Calculated properties

compound  space group  case  method  atomic volume [Å³ per atom]  lab value
Ti16BC15  Im-3m  no spin  r²SCAN  10  -
tetragonal Hf2IrN2  I4/mmm, no. 139  -  r²SCAN  12  -
monoclinic ordered MgPbAs1.5P0.5  C2, no. 5  -  r2SCAN+rVV10  28  -
monoclinic ordered CuInTe0.5S1.5  C2, no. 5  -  HSE  24  -
monoclinic CuTaO3  C2/m, no. 12  -  r2SCAN+rVV10  13  -
Y2Ge  P-62m  no spin  r²SCAN  26  -
La2PuO6  Immm  -  r²SCAN  14  -
Sr(N3)2  Fddd  -  r2SCAN+rVV10  15  -
LiZnCl3  P-1  no spin  r2SCAN+rVV10  22  -
trigonal K2Hg6Sn  P-3m1, no. 164  -  r²SCAN  29  -
tetragonal Zr4CoAg  P4/mmm, no. 123  -  r²SCAN  20  -
orthorhombic Pb2Bi2S5  Pnma, no. 62  -  r2SCAN+rVV10  26  -
L12 triiron aluminide  -  -  r²SCAN  12  -
monoclinic Ni3Te4  C2/m, no. 12  -  r2SCAN+rVV10  20  -
orthorhombic strontium zirconate  Cmcm, no. 63  -  r2SCAN+rVV10  14  SrZrO3 (Pnma): volume = 13.79 Å³/atom (diffraction)
Nb3O  R-3c  -  r²SCAN  15  -